Calculated properties

DD-RSH-CAM gives rhombohedral calcium stannate (space group R-3, #148) (biaxially strained by +2% in the (0001) plane, cell otherwise fixed) a calculated direct gap E$_{g}$,dir of 6.191 eV.

optB86b-vdW gives monoclinic RbMgAuSe$_{2}$ (rubidium magnesium gold selenide) (space group P2/c, #13) (keeping the KMgAuSe$_{2}$ lattice) a calculated direct gap E$_{g}$,dir of 2.280 eV.

HSE06 gives wakefieldite (yttrium orthovanadate) (at a pressure of 1.5 GPa) a calculated direct gap E$_{g}$,dir of 4.463 eV. When YVO4 (zircon, I41/amd) at ambient pressure is measured, the band gap is 3.8 eV (single crystal, optical absorption and reflectance).

HSE06 gives orthorhombic BiMoN$_{3}$ (bismuth molybdenum nitride) (space group Cmcm, #63) a calculated direct gap E$_{g}$,dir of 1.796 eV.

HSE12 gives tetragonal Ag$_{2}$HgGeTe$_{4}$ (space group I-42m, #121) a calculated direct gap E$_{g}$,dir of 0.521 eV and a hole effective mass m$_{h}$* harmonically averaged over directions of 0.139 m₀.

HSE06 gives Bi2SO6 (space group Ccce) a calculated direct gap E$_{g}$,dir of 3.743 eV.

HSE06 predicts that trigonal Y$_{2}$CN$_{2}$O$_{2}$ (space group P-3m1, #164) has a calculated direct gap E$_{g}$,dir of 5.145 eV.

DD-RSH-CAM predicts that cubic Rb$_{2}$PbZnF$_{6}$ (rubidium lead zinc fluoride) (space group Fm-3m, #225) has a calculated direct gap E$_{g}$,dir of 8.529 eV.

vdW-DF2 gives rock-salt PbSe (space group Fm-3m) (+1.2% biaxial strain in the (110) plane) a calculated direct gap E$_{g}$,dir of 0.676 eV. Experimentally, unstrained PbSe (rocksalt, Fm-3m) has a smallest direct gap of 0.29 eV (300 K, direct).

MGGAC gives RbPtO6I (space group P312) a calculated direct gap E$_{g}$,dir of 3.014 eV.

HSE06 gives orthorhombic Zn$_{3}$CdTe$_{4}$ (zinc cadmium telluride) (space group Amm2, #38) a calculated direct gap E$_{g}$,dir of 1.931 eV.

CAM-B3LYP predicts that zinc-blende SiGe has a calculated direct gap E$_{g}$,dir of 5.054 eV.